Calculated properties

1. orthorhombic intermetallic PrPt3In2 in Pnma, no. 62: DFT (r2SCAN) shear modulus G 34 GPa, Young's modulus E 92 GPa
2. tetragonal Co2La2O3Se2 in I4/mmm, no. 139: hybrid DFT (HSE06) calculated energy gap 2.71 eV; vs lab value: optical gap 1.4 eV (powder, absorption onset)
3. tetragonal LiPN2 in I-42d, no. 122: r²SCANh total magnetic moment per atom 0.00 μB/atom
4. (NO)(BrF4) in I4cm: hybrid DFT (HSE06) calculated minimum direct energy gap 3.33 eV
5. kagome Sn2Fe3, double counting: fixed, bands: r2scan, kelvin: 300: r²SCAN+DMFT at 300 K with a fixed double counting DMFT magnetic-ion character of the band-edge states (lesser of the two edge values, 0 if there is no gap or a broad band defines it) 0.00 %
6. trigonal scandium hafnium nitride (ScHf2N3) in P-3m1, no. 164: DFT (r2SCAN) mean atomic volume 11.5 Å^3/atom
7. tetragonal lithium aluminum titanium oxide (LiAlTiO4) in P4322, no. 95: DFT (r2SCAN) formation enthalpy -3.10 eV/atom
8. Y3InN2 in P63/mmc: DFT (r2SCAN) total magnetic moment per atom 0.00 μB/atom
9. orthorhombic intermetallic ScCuAl in Amm2, no. 38, (001) surface plane: DFT (r2SCAN) surface formation energy 1.62 J/m^2
10. orthorhombic copper aluminum tin sulfide (CuAlSnS4) in Imma, no. 74, (121) surface plane: DFT (r2SCAN) surface formation energy 0.54 J/m^2
11. rhombohedral intermetallic Li6CuGa2 in R-3m, no. 166, (10-14) surface plane: DFT (r2SCAN) surface formation energy 0.72 J/m^2
12. orthorhombic Ti5GeSi2 in Cmcm, no. 63: DFT (r2SCAN) formation enthalpy -0.79 eV/atom